First-principles data

[r²SCAN] Zn4STe2Se (Pmm2): atomic volume = 24.7 A^3/atom
[r²SCAN] Ge₃Si₃N₈ (C2): atomic volume = 10.4 A^3/atom
[Stillinger-Weber (force field)] Hg4SSe3 (Pm): B_0 = 55 GPa
[GGA-PBE] fluorite-type SrCl₂, ε_biax = +2% in the (001) plane, all other strains zero (remark: without LO-TO splitting): top zone-centre optical mode = 168 1/cm
[rigid-ion Morse (force field)] Sn₂SiGeO₈ (Pmmm), ε_biax = +2% in the (001) plane, all other strains zero: energy relative to the unstrained structure = 15.75 meV/atom, average in-plane stress (σ_xx + σ_yy)/2 (tensile > 0) = 11.52 GPa
[r²SCAN] NiAs-type MoN (P6₃/mmc), biaxially strained by +0.75% in the (112̄0) plane: density of states within about 0.2 eV of the Fermi energy = 0.469 states/eV per atom, ⟨v_F⟩ = 6.991 10⁵ m/s, energy relative to the unstrained structure = 2.558 meV/atom, average in-plane stress (σ_xx + σ_yy)/2 (tensile > 0) = 5.555 GPa
[DFT-LDA] MoSSe (P-6m2), +6.75% shear strain between [11-20] and [1-100]: directional harmonic mean hole mass ⟨1/m_h*⟩⁻¹ = 0.779 m₀, energy relative to the unstrained structure = 21.76 meV/atom, shear stress = 5.620 GPa
[HSE06@PBE] Sr₂ZrPbO₆ (P4/m): calculated band gap = 3.00 eV
[SCAN] TaNbCN (P3m1), pressurized to 7.5 GPa: atomic volume = 10.6 A^3/atom
[DFT-LDA] CuSn4 (Ccce), -2% biaxial strain in the (001) plane (remark: doubtful): density of states within about 0.2 eV of the Fermi energy = 0.408 states/eV per atom
[GGA-PBE] SiGe (P2₁/m), ε_biax = +2.4% in the (001) plane, all other strains zero (remark: doubtful: the gap is so narrow that the bands may be inverted): directional harmonic mean hole mass ⟨1/m_h*⟩⁻¹ = 0.101 m₀
[DFT-LDA] Co₂Au₂In₃Al₃ (Pm) (remark: doubtful: it includes the strain energy of another functional's geometry): E_form = -0.24 eV/atom
[SCAN] TiWO₅ (I4mm): atomic volume = 17.3 A^3/atom
[PET-OMat-S (machine-learned potential)] CuO (P4₂/mmc), ε_biax = +1.5% in the (001) plane, all other strains zero: energy relative to the unstrained structure = 4.242 meV/atom, average in-plane stress (σ_xx + σ_yy)/2 (tensile > 0) = 3.941 GPa
[GGA-PBEsol] Hf₄NbN₅ (I4/mmm): density of states within about 0.2 eV of the Fermi energy = 0.287 states/eV per atom
[r²SCAN] CaPbSn₂O₆ (P4/mmm), pressurized to 20 GPa: calculated band gap = 3.87 eV
[r²SCAN] SiH₄ (Cmcm): density of states within about 0.2 eV of the Fermi energy = 0.129 states/eV per atom
[GGA-PBE] GeSi₂O₆ (C2), uniaxial strain ε = -1% along [001]: atomic volume = 13.6 A^3/atom
[GGA-PBEsol] Ti₂SiGe (Pmmm), uniaxially strained by -3% along [001], zero transverse strain: ⟨d_NN⟩ = 2.612 Å, shortest bond length from Ge to its first coordination sphere = 2.612 Å, longest Ge bond length in the first coordination shell = 2.832 Å
[PBE+U] Ni₂InGaO₅ (P6₃/mmc): highest spin magnetic moment among all atomic sites = 1.690 μ_B
[SevenNet-l3i5 (machine-learned potential)] ZnGeN₂ (R3m), shear strain of +1.5% between the [112̄0] and [11̄00] directions (remark: without LO-TO splitting): top zone-centre optical mode = 755 1/cm; vs expt.: unstrained ZnGeN2 (Pna21): highest zone-centre phonon 785.9 cm⁻¹ (single crystal, polarized micro-Raman)
[GGA-PBE] Ba₃TaTi₂O₉ (P4/mmm) (remark: doubtful: it includes the strain energy of another functional's geometry): E_form = -3.02 eV/atom
[LAK] Zr₃TiN₄ (Imma): density of states within about 0.4 eV of the Fermi energy = 0.381 states/eV per atom
[LDA (VWN)] MgCdZnO₃ (P3m1), biaxially strained by -1% in the (0001) plane: directional harmonic mean hole mass ⟨1/m_h*⟩⁻¹ = 1.107 m₀
[GGA-PBEsol] Mo₆InS₈ (R3̄): density of states within about 0.4 eV of the Fermi energy = 0.515 states/eV per atom
[GGA-PBEsol] ZnSc₂GeO₆ (I4/m): calculated density = 5.189 g/cm^3, ⟨d_NN⟩ = 1.920 Å, a-axis lattice constant = 5.327 Å, unit-cell edge length c = 7.305 Å, mean Sc-site bond distance (CN = 4) = 2.194 Å
[GFN1-xTB (tight binding)] In₄PAs₃ (Pmm2), biaxially strained by +2.4% in the (001) plane: atomic volume = 28.0 A^3/atom
[GGA-PBE] YBi₂O₄Br (P4/mmm): calculated band gap = 1.38 eV
[GGA-PBE] NbW₂Mo₃ (Cmm2), biaxially strained by +1.5% in the (010) plane: density of states within about 0.2 eV of the Fermi energy = 0.520 states/eV per atom, energy relative to the unstrained structure = 9.371 meV/atom, average in-plane stress (σ_xx + σ_yy)/2 (tensile > 0) = 6.122 GPa
[r²SCAN+D3(BJ)] BiAs (P63mc) (remark: doubtful: it includes the strain energy of another functional's geometry): E_form = 0.14 eV/atom
[PBE+D3(BJ)] TaMoS₄ (P6̄m2), biaxially strained by -2% in the (0001) plane: lattice strain perpendicular to the (0001) planes = 0.515 %
[GGA-PBE] Al₆PAs₃Sb₂ (Cm), pressurized to 2 GPa: a-axis lattice constant = 17.80 Å, unit-cell edge length b = 4.102 Å, unit-cell edge length c = 8.224 Å, calculated density = 3.758 g/cm^3, ⟨d_NN⟩ = 2.465 Å, shortest bond length from Sb to its first coordination sphere = 2.610 Å